## SiO2 [Fd-3m], -1% biaxial strain in the (111) plane
PBE0@PBE results
theoretical minimum direct energy gap: 7.933 eV
experimental value: unstrained SiO2 (P42/mnm): optical gap 8.75 eV (single crystal, 290 K, optical absorption threshold)

## paraelectric lithium metaniobate, biaxial ε∥ = +1.5%, (0001) plane
HSE06@PBE results
theoretical minimum direct energy gap: 4.611 eV
experimental value: unstrained LiNbO3 (R3c): smallest direct gap 3.9 eV (single crystal, 298 K, direct transition)

## ordered Mg₀.₅Zn₀.₅Se [Pmc2₁, orthorhombic]
LDA results
directionally averaged hole effective mass (harmonic mean): 0.378 mₑ
arithmetic mean of the Voigt and Reuss shear moduli: 19.01 GPa
Young's modulus (Voigt–Reuss–Hill average): 51.53 GPa
VRH Poisson's ratio: 0.355
isotropic aggregate VP: 4.451 km/s

## ordered Ge₀.₅Si₀.₅O₂ [Cmmm, orthorhombic], -2% axial strain in the [100] direction
PET-OMat-S+D3(BJ) (machine-learned potential) results
atomic volume: 8.6 Å³/atom

## In8N7As [R3]
GFN1-xTB (tight binding) results
remark: doubtful: it relaxed to a cell whose proportions differ from the given one's by over 8%
arithmetic mean of the Voigt and Reuss shear moduli: 23.97 GPa
Young's modulus (Voigt–Reuss–Hill average): 64.76 GPa
C11: 106.1 GPa
C12: 47.06 GPa
C13: 61.72 GPa
C33: 98.36 GPa

## AuGaSe₂ [P3m1, trigonal], fixed AuScSe₂ cell
revPBE results
density of states N(E) averaged over approximately EF ± 0.2 eV: 0.257 states/eV per atom

## Ga8P3NAs4 [R3m], +0.75% biaxial strain in the (0001) plane
MACE-MPA-0 (machine-learned potential) results
strain energy: 1.108 meV atom⁻¹
mean biaxial stress (tension positive): 1.123 GPa

## ferroelectric lithium metatantalate, biaxial ε∥ = +1%, (0001) plane
PBE results
atomic volume: 11.0 Å³/atom
experimental value: unstrained LiTaO3 (R3c): volume 10.57 Å³/atom (293 K, diffraction)

## LaVN2 [P4/mmm]
PBEsol results
remark: not the ground state
atomic volume: 13.9 Å³/atom

## Sr2YSbO6 [Fm-3m]
GW (G0W0 from PBE) results
theoretical band-gap energy: 5.54 eV

## MgMnSeTe [Pm, monoclinic], +1% axial strain in the [001] direction
PBEsol results
magnetic moment per atom: 0.00 Bohr magnetons per atom

## Co₃NiSi₈ [R3̄m, rhombohedral], biaxial ε∥ = +1%, (101̄0) plane
PET-OMat-S (machine-learned potential) results
strain energy: 1.968 meV atom⁻¹
mean biaxial stress (tension positive): 2.347 GPa

## ordered CsCl₀.₅I₀.₅ [R3̄m, rhombohedral]
RPBE results
lowest zone-center optical phonon frequency (negative if imaginary): 33.36 cm⁻¹

## MgLaAlO₄ [I4mm, tetragonal]
SCAN results
formation enthalpy: -2.78 eV per atom

## luzonite-type In₀.₂₅Ga₀.₇₅N
revPBE results
theoretical band-gap energy: 0.89 eV
experimental value: In0.25Ga0.75N (alloy, P63mc): band gap 2.55 eV (film, 105 nm, 295 K, optical transmission)

## TlInP₂ [R3m, rhombohedral], biaxial ε∥ = +1%, (112̄0) plane
r²SCAN results
strain energy: 1.947 meV atom⁻¹
mean biaxial stress (tension positive): 1.173 GPa

## NbSiC₂ [P6₃mc, hexagonal]
PBEsol results
crystallographic density Dx: 4.955 g/cm^3
mean nearest-neighbour distance: 1.955 Å
cell length a: 3.186 Å
average Nb-site bond length (4 nearest neighbors): 2.069 Å

## LiBSe₂ [P3m1, trigonal]
LDA results
crystallographic density Dx: 4.242 g/cm^3
mean nearest-neighbour distance: 2.080 Å
cell length a: 3.505 Å
length of lattice vector c: 6.462 Å
average distance from the Se site to its first coordination shell: 2.132 Å

## SrFeSiO2 [P4/mmm]
PBEsol results
atomic volume: 14.3 Å³/atom

## Mg₆WSeO₁₂ [R3̄, rhombohedral]
PBEsol results
atomic volume: 10.5 Å³/atom

## PbGe₂C [R3m, rhombohedral], biaxial ε∥ = -0.8%, (112̄0) plane
LDA results
atomic volume: 19.2 Å³/atom

## Cu₂GaAlO₄ [Pc, monoclinic]
SevenNet-0 (machine-learned potential) results
bulk modulus K: 99 GPa

## TiMoN₂ [P3m1, trigonal]
PBEsol results
crystallographic density Dx: 7.421 g/cm^3
mean nearest-neighbour distance: 2.129 Å
cell length a: 2.842 Å
length of lattice vector c: 16.49 Å
average Ti-site bond length (6 nearest neighbors): 2.113 Å

## TiSi₆C₇ [R3m, rhombohedral], -1.5% axial strain in the [0001] direction
PBEsol results
electron band mass: 1.01 mₑ

## EuPd₃P [P4/nmm, tetragonal]
PBE+U results
magnetic moment per atom: 1.39 Bohr magnetons per atom

## hexagonal close-packed iridium
PBE results
crystallographic density Dx: 21.92 g/cm^3
mean nearest-neighbour distance: 2.732 Å
cell length a: 2.750 Å
length of lattice vector c: 4.448 Å
minimum Ir–neighbor distance d_min: 2.732 Å
experimental value: Ir (fcc, Fm-3m): density 22420 kg/m³ (290 K)

## WSTe [P6̄m2, hexagonal]
optB88-vdW results
remark: doubtful: the gap is so narrow that the bands may be crossed or inverted
theoretical band-gap energy: 0.04 eV

## SrCd₂Ag [P4/mmm, tetragonal], fixed SrIn₂Ag cell
PBEsol results
remark: doubtful
density of states N(E) averaged over approximately EF ± 0.2 eV: 0.479 states/eV per atom

## In₄Al₃P₃As₄ [R3m, rhombohedral], biaxial ε∥ = -1%, (0001) plane
PBEsol results
cell length a: 4.076 Å
length of lattice vector c: 71.03 Å
crystallographic density Dx: 4.547 g/cm^3
mean nearest-neighbour distance: 2.460 Å
shortest As–neighbor distance in the first coordination shell: 2.479 Å
largest As–ligand distance in the first coordination shell: 2.631 Å

## In5Ga2PAs6 [R3m], -1.5% biaxial strain in the (0001) plane
SevenNet-0 (machine-learned potential) results
atomic volume: 26.9 Å³/atom

## BaSrRu₂O₆ [Imm2, orthorhombic], +3% axial strain in the [010] direction
PBEsol results
magnetic moment per atom: 0.33 Bohr magnetons per atom

## Li₄In₂PbSn [R3̄m, rhombohedral]
LDA (VWN) results
density of states N(E) averaged over approximately EF ± 0.2 eV: 0.347 states/eV per atom